- PtAu2Al (I4/mcm, no. 140): r2SCAN meta-GGA mean atomic volume 16.0 A^3/atom
- Ce4Mn4SiGe3 (I4mm, no. 107), at 15 GPa: HSE06 hybrid DFT mean atomic volume 16.7 A^3/atom
- Bi3InSe3Te3 (R3m, no. 160): rVV10 mean atomic volume 32.1 A^3/atom
- zinc-blende ZnSe (F-43m): r2SCAN meta-GGA mean atomic volume 22.7 A^3/atom [experimental value: volume 22.55 Å³/atom (diffraction)]
- Rh2ZnAl (Fm-3m, no. 225), +2% uniaxial strain along [001]: HSE06 hybrid DFT mean atomic volume 13.3 A^3/atom
- Cu3Zn2Al (Cmmm, no. 65): HSE06 hybrid DFT mean atomic volume 13.1 A^3/atom
- Nb (Fddd, no. 70): PET-OMAD-S (machine-learned potential) mean atomic volume 17.8 A^3/atom [experimental value: Nb (Im-3m): volume 18.07 Å³/atom (diffraction)]
- Sn2S (P63/mmc, no. 194): GGA-PBEsol mean atomic volume 23.6 A^3/atom